crystal & symmetry & case & experiment & method & result \\
\hline
rhombohedral NaInSeTe & R3m, No. 160 & - & - & SG4 & average volume per atom 34.9 Å³/atom \\
tetragonal CoAuIn4 & P4/mmm, No. 123 & - & - & PBEsol & enthalpy of formation -0.10 eV/atom \\
orthorhombic indium tantalate & Cmmm, No. 65 & +1.5% isotropic strain within the (001) plane & unstrained InTaO4 (P2/c): volume 11.98 Å³/atom (diffraction) & r2SCAN & average volume per atom 12.7 Å³/atom \\
CdZn7S7Se & P3m1 & - & - & PET-OMAD-S (machine-learned potential) & bulk modulus B 71 GPa \\
trigonal Zr2SSeTe2 & P3m1, No. 156 & - & - & rVV10 & average volume per atom 27.9 Å³/atom \\
hexagonal WPt3 & P63/mmc, No. 194 & - & - & r2SCAN & enthalpy of formation -0.22 eV/atom \\
trigonal SnPtS2Te2 & P3m1, No. 156 & - & - & rev-vdW-DF2 & lowest optical phonon frequency at Γ (imaginary shown as negative) 24.51 cm-1 \\
cubic Sc3AlN4 & Pm-3m, No. 221 & (001) in-plane biaxial strain of +4.5%, no out-of-plane cell relaxation & - & rMS-RPBEl & E_strained − E_unstrained 57.82 meV/atom; average of the two in-plane principal stresses (tension taken as positive) 16.87 GPa \\
orthorhombic Y2ZnGa & Amm2, No. 38 & - & - & PBEsol & enthalpy of formation -0.50 eV/atom \\
tetragonal YTiAl & P4/nmm, No. 129 & in the unit cell of YHfAl & - & HSE12s+SOC & theoretical energy gap 0.00 eV \\
tetragonal Fr2KScBr2Cl4 & I4/mmm, No. 139 & - & - & r2SCAN+SOC & theoretical smallest direct gap 4.057 eV \\
TlInSeCl6 & I-4 & on the lattice of TlInSeBr6 & - & r2SCAN & mean nearest-neighbor separation 2.652 Å; mean first-shell distance at the Cl site 2.432 Å \\